DFT results

formula & space group & system & method & ionization potential [eV] & experimental value \\
\hline
OSZn$_{2}$(0 1 0) slab & Cm, No. 8 & 15.6 Å thick & DFT (PBEsol) & 6.1 & - \\
Cd$_{3}$SeTe$_{2}$(0 1 0) slab & Imm2, No. 44 & 6.7 Å thick & DFT-LDA & 5.6 & - \\
tetragonal zirconia(1 0 0) slab & - & 7.2 Å thick & DFT (PBE) & 6.0 & - \\
β-gallium selenide & P6$_{3}$/mmc, No. 194 & freestanding sheet, number of layers: 3 & PBE+D3(BJ)+SOC & 5.3 & GaSe (P-6m2): ionisation energy 5.4 eV (ultraviolet photoemission in ultrahigh vacuum) \\
cesium cadmium bromide(10$\bar{1}$0) slab & P6$_{3}$/mmc, No. 194 & 6.6 Å thick & DFT (r2SCAN) & 6.1 & - \\
4H-germanium(0001) slab & P6$_{3}$/mmc, No. 194 & 20.0-Å-thick slab passivated with hydrogen & DFT (r2SCAN) & 4.4 & - \\
PtS$_{4}$Sn & P2/m, No. 10 & freestanding sheet, number of layers: 1 & PBE0@PBE & 7.1 & - \\
galena (lead sulfide) & - & (0 0 1) surface plane, 11.9 Å thick & DFT (r2SCAN) & 4.6 & PbS (Fm-3m): ionisation energy 5 eV (photoemission threshold) \\
lanthanum lutetium oxide(11$\bar{2}$0) slab & P3m1, No. 156 & 7.5 Å thick & PBE+D3 & 4.1 & - \\
CsKO(1 1 0) slab & F$\bar{4}$3m, No. 216 & 9.3 Å thick & HSE06@PBE & 3.4 & - \\
CdPbSTe(11$\bar{2}$0) slab & R3m, No. 160 & 8.4 Å thick & DFT (PBEsol) & 4.8 & - \\
In5P4As & Imm2 & (100) surface, 6.4 Å film & HSE06@PBE & 5.5 & - \\